Simulation summary

Crystal & Space group & System & expt. & Method & V/N [Å³/atom] \\
\hline
C$_5$H$_6$N$_2$O$_4$ & P$\bar{1}$ & at 3 GPa & C5H6N2O4 (P-1) at ambient pressure: volume = 9.88 Å³/atom (293 K, diffraction) & r2SCAN+D3(BJ) & 8.1 \\
MgGeP2 & I-42d & - & - & PBEsol & 22.0 \\
Fe$_2$CoNi$_5$ & Pmmm & - & - & PET-OMat-S (machine-learned potential) & 11.0 \\
TaNiGe & Imm2 & - & - & LDA & 13.6 \\
SrCu$_3$ & R$\bar{3}$m & - & - & HSE06 & 20.6 \\
As$_4$Te$_3$ & R$\bar{3}$m & - & - & r2SCAN & 26.7 \\
In8GaSi & P1 & - & - & PET-OMAD-S (machine-learned potential) & 24.2 \\
CoNi$_2$CuSn$_4$ & P3m1 & - & - & r2SCAN+rVV10 & 17.1 \\
CoCu5Pd3 & Imm2 & - & - & CHGNet 0.3.0 (machine-learned potential) & 13.0 \\
Pb$_4$CdSe$_2$Te$_3$ & R3m & - & - & MACE-MPA-0 (machine-learned potential) & 31.8 \\
Cr$_2$TaMoC$_4$ & Pmm2 & -0.75% uniaxial strain along [010] & - & MACE-MPA-0 (machine-learned potential) & 9.7 \\
chalcopyrite CuBSe2 & I-42d & - & - & PET-OMat-S (machine-learned potential) & 17.2 \\
SiGe$_3$ & R3m & - & - & r2SCAN & 22.0 \\
C$_2$H$_5$N$_7$O$_4$ & P2$_1$/c & at 1 GPa & C2H5N7O4 (P21/c) at ambient pressure: volume = 9.37 Å³/atom (153 K, diffraction) & rVV10 & 8.9 \\
Ta$_8$Co$_2$AlGa & P422 & -1% biaxial strain in the (001) plane & - & HSE06 & 16.0 \\
gallium ferrite (FeGaO$_3$) & P6$_3$/mmc & - & - & PBEsol & 10.5 \\